Calculated properties

- Pd$_{2}$Co$_{5}$ (C2/m), +3% biaxial strain in the (100) plane, other dimensions held: MACE-MPA-0 (machine-learned potential) energy relative to the unstrained structure 25.63 meV/atom, average in-plane normal stress (+ tensile, − compressive) 10.12 GPa
- CdPbBr$_{4}$, freestanding sheet, -0.5% biaxial strain in its plane: hybrid DFT (HSE06) E$_{vac}$ − E$_{CBM}$ 3.27 eV
- GaIn$_{3}$As$_{2}$P$_{2}$ (P$\bar{4}$m2): MACE-MPA-0+D3(BJ) (machine-learned potential) lowest zone-centre optic mode frequency (negative when imaginary) 48.19 cm-1
- CdI2-type MgI2 (P-3m1): r²SCAN+D3(BJ) average volume per atom 34.4 Å³/atom; vs measured: volume = 34.18 Å³/atom (150 K, diffraction)
- inverse Heusler CoMn$_{2}$Si (F$\bar{4}$3m): DFT-PBEsol density ρ 7.581 g/cm3, average nearest-neighbour interatomic distance 2.410 Å, lattice parameter a 5.567 Å, average Co-site bond length (8 nearest neighbors) 2.410 Å
- PbBr$_{2}$ (Pnma), +2% uniaxial strain along [100], other dimensions held: HSE06@PBE theoretical minimum direct band gap 3.402 eV
- HfZr$_{2}$SiO$_{8}$ (Cmmm): LAK theoretical minimum direct band gap 3.098 eV
- Sc7InN8 (C2/m): DFT (LDA) hole eff. mass (directional harmonic avg.) 0.367 m0